PBEsol gives Hf6 Si1 Sn1 [#200] (lattice fixed to that of Hf<sub>6</sub>WSi) a Poisson's ratio (Hill average) of 0.328, a longitudinal speed of sound in a polycrystal of 4.053 km/s, a transverse speed of sound in a polycrystal of 2.052 km/s and an elastic Debye temperature of 255.7 K.
r²SCAN predicts that Al2 As3 Ga2 P1 [#216] has a Poisson's ratio (Hill average) of 0.243, a Vickers hardness (empirical estimate) of 7.330 GPa, a longitudinal speed of sound in a polycrystal of 5.832 km/s, a transverse speed of sound in a polycrystal of 3.398 km/s and an elastic Debye temperature of 399.4 K.
PBEsol predicts that Fe1 Nb6 Ru1 [#200] has a Poisson's ratio (Hill average) of 0.342, a longitudinal speed of sound in a polycrystal of 5.919 km/s, a transverse speed of sound in a polycrystal of 2.902 km/s and an elastic Debye temperature of 383.7 K.
PBEsol gives Gd<sub>3</sub>Al<sub>5</sub>O<sub>12</sub> garnet a Poisson's ratio (Hill average) of 0.261, a longitudinal speed of sound in a polycrystal of 7.221 km/s, a transverse speed of sound in a polycrystal of 4.109 km/s and an elastic Debye temperature of 611.0 K.
r²SCAN predicts that Cr2 Ni1 Zn1 [#123] has a Poisson's ratio (Hill average) of 0.308.
HSE06 gives Ca6 O1 Sc2 [#225] a Poisson's ratio (Hill average) of 0.319.
r²SCAN predicts that Cr3 Sn1 [#223] has a Poisson's ratio (Hill average) of 0.299, a longitudinal speed of sound in a polycrystal of 6.407 km/s, a transverse speed of sound in a polycrystal of 3.432 km/s and an elastic Debye temperature of 479.9 K.
HSE06+D3 gives Ar [Fm-3m] (at 4 GPa) a Poisson's ratio (Hill average) of 0.361. In experiments on Ar (solid, Fm-3m) at ambient pressure, the Poisson's ratio is 0.27 (60 K, sonic).
PBEsol gives Au1 Co1 In1 Pd1 [#47] a Poisson's ratio (Hill average) of 0.350, a longitudinal speed of sound in a polycrystal of 4.290 km/s, a transverse speed of sound in a polycrystal of 2.060 km/s and an elastic Debye temperature of 277.2 K.
r²SCAN gives Ca1 S3 Si1 [#221] a Poisson's ratio (Hill average) of 0.267, a longitudinal speed of sound in a polycrystal of 6.930 km/s, a transverse speed of sound in a polycrystal of 3.906 km/s and an elastic Debye temperature of 481.5 K.
HSE06 gives Ca3 O4 Sr1 [#221] a Poisson's ratio (Hill average) of 0.236, a longitudinal speed of sound in a polycrystal of 7.467 km/s, a transverse speed of sound in a polycrystal of 4.391 km/s and an elastic Debye temperature of 590.0 K.
HSE06+D3(BJ) predicts that Br22 C10 [#2] has a Poisson's ratio (Hill average) of 0.299.
r²SCAN predicts that Li1 Rh1 Sn1 Ti1 [#216] has a Poisson's ratio (Hill average) of 0.297, a longitudinal speed of sound in a polycrystal of 5.507 km/s, a transverse speed of sound in a polycrystal of 2.959 km/s and an elastic Debye temperature of 395.2 K.
PET-OMAD-S (machine-learned potential) predicts that scheelite-type BaWO4 [I41/a] (started as C2/c) has a Poisson's ratio (Hill average) of 0.321, a longitudinal speed of sound in a polycrystal of 3.804 km/s, a transverse speed of sound in a polycrystal of 1.952 km/s and an elastic Debye temperature of 255.4 K.
LDA gives As3 B4 P1 [#215] a Poisson's ratio (Hill average) of 0.151, a Vickers hardness (empirical estimate) of 21.32 GPa, a longitudinal speed of sound in a polycrystal of 8.413 km/s, a transverse speed of sound in a polycrystal of 5.392 km/s and an elastic Debye temperature of 754.3 K.
r²SCAN gives Hg1 Li1 Pt1 V1 [#216] (lattice fixed to that of LiVPtZn) a Poisson's ratio (Hill average) of 0.415.
PBEsol gives A15 Ta<sub>3</sub>Au a Poisson's ratio (Hill average) of 0.347, a longitudinal speed of sound in a polycrystal of 4.260 km/s, a transverse speed of sound in a polycrystal of 2.064 km/s and an elastic Debye temperature of 266.8 K.
PBEsol gives Lu2Zr2S7 [Fd-3m] a Poisson's ratio (Hill average) of 0.366, a longitudinal speed of sound in a polycrystal of 4.785 km/s, a transverse speed of sound in a polycrystal of 2.197 km/s and an elastic Debye temperature of 261.8 K.
PBEsol predicts that Mg1 Rh2 S4 [#227] has a Poisson's ratio (Hill average) of 0.358, a longitudinal speed of sound in a polycrystal of 5.734 km/s, a transverse speed of sound in a polycrystal of 2.695 km/s, an elastic Debye temperature of 343.9 K and a hole mass (harmonic mean over directions) of 1.349 m_e.
GFN1-xTB (tight binding) predicts that gamma-CuI [F-43m] has a Poisson's ratio (Hill average) of 0.356, a longitudinal speed of sound in a polycrystal of 3.773 km/s, a transverse speed of sound in a polycrystal of 1.786 km/s and an elastic Debye temperature of 193.2 K. Experimentally, it has a longitudinal speed of sound of 2.797 km/s (zincblende, single crystal, 300 K, Hill average of single-crystal constants, ultrasonic pulse) and a Debye temperature of 165 K (from elastic constants, from the elastic constants measured by Hanson et al.).
PBEsol gives NbAg7 [Fm-3m] a Poisson's ratio (Hill average) of 0.368, a longitudinal speed of sound in a polycrystal of 4.109 km/s, a transverse speed of sound in a polycrystal of 1.877 km/s and an elastic Debye temperature of 245.4 K.
PBEsol gives gray tin (elemental tin) a Poisson's ratio (Hill average) of 0.275, a Vickers hardness (empirical estimate) of 3.346 GPa, a longitudinal speed of sound in a polycrystal of 3.558 km/s, a transverse speed of sound in a polycrystal of 1.981 km/s and an elastic Debye temperature of 201.0 K. In the lab, it shows a Debye temperature of 210 K (gray). In the lab, Sn (I41/amd) shows a Knoop hardness of 7.2 kgf/mm² (polycrystal, 50 g load), a longitudinal speed of sound of 3.3 km/s (isotropic) and a transverse speed of sound of 1.67 km/s (293 K, isotropic solid). In the lab, Sn (beta (white tin), I41/amd) shows a Poisson's ratio of 0.33.
HSE06 gives Nb1 Rh2 [#227] (lattice fixed to that of NbCo<sub>2</sub>) a Poisson's ratio (Hill average) of 0.352, a longitudinal speed of sound in a polycrystal of 8.269 km/s, a transverse speed of sound in a polycrystal of 3.950 km/s and an elastic Debye temperature of 573.4 K.
HSE12s+SOC predicts that Ca1 In1 [#221] (lattice fixed to that of CaLi) (remark: doubtful) has a Poisson's ratio (Hill average) of 0.168.